According to LDA, ordered Mg0.5Cd0.5O [R-3m] (under biaxial strain of +1% in the (0001) plane) has a volume of 11.0 Å³/atom. At the LDA level, YSH [P63/mmc] shows a volume of 14.1 Å³/atom. In the lab, TiS2 (P-3m1) shows a volume of 19.14 Å³/atom (diffraction). According to rVV10, 1T-TiS2 [P-3m1] has a volume of 19.5 Å³/atom. At the HSE06 level, InRhPdZn [F-43m] shows a volume of 15.3 Å³/atom. According to PBEsol, BaZnGa2Al [I-4m2] (-1% uniaxial strain parallel to [001]) has a volume of 21.3 Å³/atom. At the PET-OMAD-S (machine-learned potential) level, Ba2SrSeO6 [Fm-3m] shows a volume of 14.5 Å³/atom. At the HSE06 level, PtPd2 [Cmcm] shows a volume of 14.9 Å³/atom. According to optB86b-vdW, Ta2Nb2CN [P3m1] has a volume of 13.8 Å³/atom. According to HSE03, ScInS2 [R-3m] has a volume of 22.8 Å³/atom. According to vdW-DF2, TiNbRu3Ga [Amm2] (+3% uniaxial strain along [001]) has a volume of 16.0 Å³/atom. At the OFR2 level, K2SnH6 [P-3m1] shows a volume of 13.8 Å³/atom. According to MS-B86bl, Sc2ZnTiO6 [R-3] has a volume of 11.7 Å³/atom. According to PET-MAD-S 1.6+D3(BJ) (machine-learned potential), Al2BP2As [P3m1] has a volume of 18.1 Å³/atom. At the MS-B86bl level, Mn3PtC [P-4m2] shows a volume of 12.2 Å³/atom. According to PBEsol, PdCu2Sn2 [P-6m2] has a volume of 17.7 Å³/atom. According to HISS+SOC, NaIrS2 [R-3m] has a volume of 17.7 Å³/atom. At the PBEsol level, Al3CuNi2 [Imma] shows a volume of 14.0 Å³/atom. According to HISS, ordered Ta0.5Nb0.5As2 [P1] has a volume of 17.7 Å³/atom. Measurements on HgTe (F-43m) find a volume of 33.50 Å³/atom (diffraction). At the r2SCAN level, HgTe [P42/mnm] shows a volume of 37.6 Å³/atom. At the r2SCAN level, Ca2Pt3Sb [R-3m] shows a volume of 19.9 Å³/atom. According to vdW-DF3-opt2, ordered Mg0.2Cd0.8Se0.2S0.8 [I-4] has a volume of 25.5 Å³/atom. In the lab, BaAg2S2 (P-3m1) shows a volume of 23.97 Å³/atom (diffraction). According to PBEsol, BaAg2S2 [I41/amd] has a volume of 25.6 Å³/atom. As measured, unstrained TiTe2 (P-3m1) has a volume of 26.76 Å³/atom (diffraction). At the r2SCAN+D3(BJ) level, TiTe2 [P63mc] (under biaxial strain of +1.5% in the (0001) plane) shows a volume of 28.0 Å³/atom. According to r2SCAN, CdBeSSe [Pmn21] has a volume of 20.9 Å³/atom. According to r2SCAN, MgGeN2 [P3m1] has a volume of 11.9 Å³/atom. At the PET-OMat-S (machine-learned potential) level, TiMo6Ga [Amm2] shows a volume of 15.7 Å³/atom. At the LAK level, BaCd4La [F-43m] shows a volume of 30.7 Å³/atom. According to MACE-MPA-0 (machine-learned potential), BaZn2Si [R-3m] has a volume of 24.7 Å³/atom. At the HSE06 level, stannite Cu2CdGeSe4 [I-42m] shows a volume of 23.4 Å³/atom. At the LDA level, Sc2InSe [R3m] shows a volume of 21.2 Å³/atom. According to r2SCAN, SrPdGa [P-6m2] has a volume of 24.6 Å³/atom. At the r2SCAN level, Ni6Ga4MgAl [I4/mmm] shows a volume of 12.1 Å³/atom.